Computed values

formula, symmetry, system, experiment, method, remark, result
inverse Heusler Mn2CoAl, -, at the lattice parameters of Mn2CoSi, "unstrained Mn2CoAl (F-43m): saturation moment per atom = 0.4875 μB (polycrystal, 5 K, SQUID)", DFT-PBE, doubtful, net magnetic moment 0.5 μB per atom
Co1 Fe6 Mn1, "P4/mmm, tetragonal", "(001) biaxial strain, ε_∥ = -1.5%, ε_⊥ = 0", -, DFT-PBE, -, net magnetic moment 2.0 μB per atom
Mg2 Sc1, "I4_1/amd, tetragonal", -, -, DFT-PBE, -, density 2.253 g/cm³; mean distance to the nearest neighbour 3.072 Å; lattice constant a 4.915 Å; lattice constant c 22.84 Å; mean distance from the Mg site to its 12 nearest neighbours 3.225 Å
LaScSi2O7, C2, -, -, MACE-MPA-0 (machine-learned potential), -, bulk modulus 133 GPa
NbP, P-6m2, +1.5% biaxial strain in the (0001) plane, -, DFT-PBE, -, volume 16 Å³ per atom
O6 Sn1 Sr2 Ti1, "Fm-3m, cubic", at 15 GPa, -, PET-OMat-S (machine-learned potential), -, volume 12 Å³ per atom
Li1 S6 Sb1 Ti2, "R3, rhombohedral", "uniaxially strained by +1.5% along [0001], zero transverse strain", -, DFT-PBE, -, "energy relative to the unstrained cell 0.953 meV/atom; uniaxial stress, positive in tension 1.063 GPa"
Re6SiGeC2, P4/mmm, -, -, DFT-PBE, -, volume 13 Å³ per atom
Ge2 S5 Sc2, -, isolated sheet, -, hybrid DFT (HSE06), -, theoretical band gap 1.5 eV
ordered Sn0.25Ge0.75Te, "C2/m, monoclinic", uniaxial strain ε = +0.8% along [001], -, PET-MAD-S 1.6 (machine-learned potential), -, "energy relative to the unstrained cell 0.295 meV/atom; uniaxial stress, positive in tension 0.413 GPa"
La1 Mg1 O4 Y1, "I4mm, tetragonal", at the lattice parameters of MgLaScO4, -, DFT (LDA), -, hole mass (harmonic mean over directions) 2.079 m_e
BaLu2MnF10, I4/mmm, -, -, PBE+U, -, formation energy -4.1 eV per atom
TiSi, P63/mmc, -, -, DFT-PBEsol, -, volume 16 Å³ per atom
FeSi-type RuSi, P213, +1.5% uniaxial strain along [111], -, DFT-PBE, -, lowest optical phonon at the zone centre (negative if imaginary) 158.0 cm⁻¹
In4 Pb1 Si1, "R3m, rhombohedral", -, -, vdW-DF-cx, -, density of states within about 0.2 eV of the Fermi level 0.414 states/eV per atom
Ba1 O6 Sr1 Zr2, "Amm2, orthorhombic", +3% equibiaxial strain in (100), -, DFT-PBEsol, -, volume 15 Å³ per atom
Y3Ru, Pnma, -, -, DFT-PBEsol, -, longest distance from Y to its first shell of neighbours 2.919 Å
Pb3SeTe2, P-3m1, at 1 GPa, -, DFT-PBE, -, theoretical band gap 0.6 eV
C2 Hf1 Si1, "P3m1, trigonal", -1.5% equibiaxial strain in (11-20), -, optB88-vdW, -, mean electron effective mass 0.54 electron masses
S8 V1 W3, "Imm2, orthorhombic", uniaxial strain ε = -0.5% along [100], -, GFN1-xTB (tight binding), -, "density of states within about 0.4 eV of the Fermi level 0.377 states/eV per atom; energy relative to the unstrained cell 0.171 meV/atom; uniaxial stress, positive in tension -0.853 GPa"
rutile RuO2, -, -1.2% equibiaxial strain in (001), unstrained RuO2 (P42/mnm): volume = 10.46 Å³/atom (diffraction), GFN1-xTB (tight binding), -, volume 10 Å³ per atom
In2GaAs3, I-4m2, -, -, PET-OMAD-S (machine-learned potential), -, lowest optical phonon at the zone centre (negative if imaginary) 50.33 cm⁻¹
Br2 Mo1 N2 Sn1, "P-6m2, hexagonal", -, -, DFT-PBE, -, volume 22 Å³ per atom
Er2 Fe2 In4 Sm1, "P-1, triclinic", -, -, DFT-PBE, -, lattice constant a 5.617 Å; lattice constant b 5.620 Å; lattice constant c 14.41 Å